DFT results

CuSbSe2O8 in Pm by MACE-MPA-0 (machine-learned potential) => lowest zone-centre optic mode frequency (negative when imaginary) 55.67 cm-1
Cu2NBr in P-4m2 by PBE+D4 => atomic volume 16 Å^3/atom
Al8AsPSb6 in Amm2, +3.6% shear strain between [001] and [100] by LDA (remark: doubtful) => hole effective mass (harmonic mean over directions) 0.343 mₑ
Zr2WVO8 in Cmmm by WC => mean density of states in a window of roughly ±0.4 eV centred on E_F 0.463 states/eV per atom, spin polarization near the Fermi level 69.43 %, maximum site-projected spin moment 2.122 μ_B
rock-salt AlN by PBE => G_H 215.4 GPa, modulus of elasticity (Hill average) 503.3 GPa, elastic stiffness constant C11 426.7 GPa, elastic stiffness constant C12 166.1 GPa, elastic stiffness constant C44 301.6 GPa; vs observed: AlN (P63mc): shear modulus = 131 GPa (ceramic, average over several tests, plate impact tests); AlN (hexagonal, P63mc): Young's modulus = 345 GPa
Ga2BC2 in I4/mmm by PET-OMAD-S (machine-learned potential) => bulk modulus K 128 GPa
Al8Te3Se3S2 in Pm by PBE+D3 => hole effective mass (harmonic mean over directions) 0.328 mₑ
PtFe3SiS2 in R-3m by PET-OMat-S (machine-learned potential) (remark: doubtful: it relaxed to a cell whose proportions differ from the given one's by over 8%) => bulk modulus K 121 GPa
AlNbC2 in P6_3mc by MACE-MPA-0+D3(BJ) (machine-learned potential) => bulk modulus K 136 GPa
BaSrNb2O6 in P4/mmm by PBE+rVV10L (remark: doubtful: it includes the strain energy of another functional's geometry) => enthalpy of formation -3.0 eV per atom
Mg6PAs3 in R-3m by PBEsol => hole effective mass (harmonic mean over directions) 0.478 mₑ
Ag2Sn2C3 in R3m by PBEsol => mean density of states in a window of roughly ±0.2 eV centred on E_F 0.247 states/eV per atom
ZrTiO4 in P-4m2, at 5 GPa by PBEsol (remark: without LO-TO splitting) => top zone-centre optical mode 692 cm-1; vs observed: ZrTiO4 (zirconium titanate, Zr/Ti disordered, Pbcn) at ambient pressure: highest zone-centre phonon = 790 cm⁻¹ (powder, Raman spectroscopy)
ordered AlAs0.5Sb0.5 in P3m1 by PET-OMat-S+D3(BJ) (machine-learned potential) => enthalpy of formation -0.2 eV per atom
TaMo3N4 in R-3m, external pressure of 6 GPa by PBEsol => mean density of states in a window of roughly ±0.2 eV centred on E_F 0.645 states/eV per atom
MnHg2Sn2 in Fmmm by PBEsol => magnetic moment 0.2 μB/atom
pyrite-type MgTe2 in Pa-3 by LDA => atomic volume 28 Å^3/atom; vs observed: volume = 28.89 Å³/atom (diffraction)
ordered Mg0.75Zn0.25O in Cmmm, (001) in-plane biaxial strain of -3% by PBEsol => lattice constant a 5.791 Å, lattice parameter b 8.197 Å, unit cell dimension c 3.046 Å, ρ_calc 4.646 g/cm³, mean nearest-neighbor separation 2.045 Å, min. Mg–1NN distance 2.030 Å
Ba4La2Ni6O13 in Fmmm by r²SCAN => maximum site-projected spin moment 1.600 μ_B
ordered Na0.75Li0.25S in P-3m1, (0001) in-plane biaxial strain of +2.4% by PBEsol => strain energy E_s 5.326 meV atom⁻¹, mean biaxial stress (tension positive) 1.772 GPa
hcp Sc by PBEsol => atomic volume 24 Å^3/atom; vs observed: volume = 25.00 Å³/atom (diffraction)
MoSe2, sheet, +1% biaxial strain in its plane by PBE => VBM depth below vacuum 5.4 eV
inverse Heusler Mn2CoAl by PBEsol (remark: doubtful) => atomic volume 11 Å^3/atom
C14 Laves phase CaLi2 in P63/mmc, on the lattice of CaMg2 by PBEsol => bulk modulus K 15 GPa